PBEsol predicts that KO2F2 (space group C2/m) (remark: without LO-TO splitting) has a highest-frequency Γ mode without LO–TO splitting of 1613 cm-1.

optB86b-vdW gives the Ru-Ni compound Ru₃Ni₂ (space group Cmmm) a calculated band gap of 0.0 eV.

HSE06 gives monoclinic HfO₂ (space group P2₁/c) (uniaxially strained by -3.6% along [100], zero transverse strain) a calculated minimum direct energy gap of 5.845 eV. When unstrained HfO2 (monoclinic, P21/c) is measured, the smallest direct gap is 5.61 eV (powder, 300 K, diffuse reflectance).

r2SCAN predicts that Zr2ZnGa5 (space group Cmmm) has a bulk elastic modulus of 107 GPa.

LDA gives SrLuAuS₃ (strontium lutetium gold sulfide) (space group Cmcm) a calculated band gap of 1.5 eV.

mTASK predicts that SrAl₂Ge₂O₈ (space group P3̄) (remark: doubtful) has a harmonic mean of the directional hole effective masses of 6.723 m_e.

PBEsol+D3(BJ) gives Sr2AuP (space group R3m) an E_form of -0.8 eV per atom.

optB88-vdW gives Pb6STe5 (space group C2/m) a volume of 35 Å³ per atom.

PBEsol predicts that YZn₂Ge₂ (yttrium zinc germanide) (space group P3̄m1) (remark: without LO-TO splitting) has a highest-frequency Γ mode without LO–TO splitting of 221 cm-1.

HSE06 predicts that quaternary Heusler MnCoNiSn (space group F-43m) (-1% biaxial strain in the (001) plane) (remark: without LO-TO splitting) has a highest-frequency Γ mode without LO–TO splitting of 235 cm-1.

PBEsol predicts that In₄Ni₄Bi₃Sb (indium nickel bismuth antimonide) (space group P4̄3m) has an E_form of -0.1 eV per atom.

HSE12s predicts that the Ta-Pt compound TaPt₂ (space group Immm) (remark: doubtful: it includes the strain energy of another functional's geometry) has a relative energy vs. the I4/mmm polymorph of 45.63 meV per atom.